We ran DFT-PBEsol on triclinic Y5LaSb4As2 [P1] and found that its volume is 27.8 Å³ per atom.
When monoclinic Bi2AuAgCs4 [C2/m] is calculated with DFT-r2SCAN, the volume is 44.4 Å³ per atom.
We ran GFN1-xTB (tight binding) on Ga2Al2P3As [Cmm2] and found that its volume is 22.0 Å³ per atom.
When MgSc3Ru2 [P4/mmm] is calculated with DFT-r2SCAN, the volume is 18.9 Å³ per atom.
When tetragonal Pt8V [I4/mmm] is calculated with PET-OMat-S (machine-learned potential), the volume is 15.3 Å³ per atom.
When SrAg2TeS [Cmcm] is calculated with DFT-r2SCAN, the volume is 26.1 Å³ per atom.
We ran DFT-PBEsol on B8 BaO and found that its volume is 19.9 Å³ per atom.
When rhombohedral Sc2AsSe [R-3m] is calculated with DFT-r2SCAN, the volume is 20.5 Å³ per atom.
When SrNb2O6 [P-31m] is calculated with B1WC, the volume is 14.1 Å³ per atom. As measured, SrNb2O6 (P21/c) has a volume of 13.18 Å³/atom (diffraction).
We ran PET-OMAD-S (machine-learned potential) on Cu2SeS [P21] and found that its volume is 17.4 Å³ per atom.
We ran DFT-HSE06 on SrHOBr [P63mc] and found that its volume is 20.4 Å³ per atom.
We ran DFT-PBEsol on tetragonal Hf4GeSi [P4/mcc] and found that its volume is 18.5 Å³ per atom.
When orthorhombic LiKSeO4 [Imm2] is calculated with DFT-PBEsol, the volume is 18.7 Å³ per atom.
We ran DFT-r2SCAN on monoclinic TiZrLi4O6 [C2] and found that its volume is 9.3 Å³ per atom.
When orthorhombic Ag2Ca4CN [Amm2] is calculated with DFT-r2SCAN, the volume is 21.1 Å³ per atom.
When monoclinic Sn2Ni4Sr4Si5Ge [Cm] is calculated with SevenNet-0 (machine-learned potential), the volume is 20.3 Å³ per atom.
When anti-PbCl2-type Rb2Te is calculated with PET-OMat-S (machine-learned potential), the volume is 48.0 Å³ per atom.
When Mo6CuPt [Pm-3] is calculated with EAM (force field), the volume is 15.7 Å³ per atom.
When orthorhombic BiNbTi6 [Amm2] is calculated with DFT-PBEsol, the volume is 17.5 Å³ per atom.
We ran DFT-PBEsol on CoFe [P-6m2] and found that its volume is 9.8 Å³ per atom. Measurements on CoFe (Pm-3m) find a volume of 11.66 Å³/atom (diffraction).
We ran r2SCAN+D4 on monoclinic Cu3Ag4 [C2/m] and found that its volume is 14.6 Å³ per atom.
We ran rigid-ion Morse (force field) on orthorhombic SnSr4SiO8 [F222] and found that its volume is 17.2 Å³ per atom.
We ran MACE-MPA-0 (machine-learned potential) on trigonal Ru2PbO6 [P-31m] and found that its volume is 14.3 Å³ per atom.
When trigonal Al6Cu2Ru [P-3m1] is calculated with DFT-PBEsol, the volume is 16.0 Å³ per atom.
We ran DFT-r2SCAN on LaAlO [P4/nmm] and found that its volume is 22.6 Å³ per atom.
We ran DFT (LDA) on trigonal Ag2ZnY3 [P-3m1] and found that its volume is 21.5 Å³ per atom.
We ran SevenNet-l3i5 (machine-learned potential) on orthorhombic Nb2Sr2O7 [Cmcm] and found that its volume is 14.6 Å³ per atom. In the lab, Nb2Sr2O7 (Cmc21) shows a volume of 13.58 Å³/atom (diffraction).
We ran DFT-r2SCAN on monoclinic Ag2ZnMg3F10 [Cm] and found that its volume is 12.5 Å³ per atom.
When orthorhombic PbMg2Ba2Ge [Imma] is calculated with DFT-PBEsol, the volume is 30.5 Å³ per atom.
When orthorhombic Ta2Si [Pnma] is calculated with DFT-PBEsol, the volume is 16.0 Å³ per atom.
When GdInO3 [Pnma] is calculated with SevenNet-0+D3(BJ) (machine-learned potential), the volume is 13.4 Å³ per atom. As measured, GdInO3 (P63cm) has a volume of 14.27 Å³/atom (273 K, diffraction).
We ran PET-OMat-S (machine-learned potential) on tetragonal CoLaSi3 [I4mm] and found that its volume is 16.9 Å³ per atom.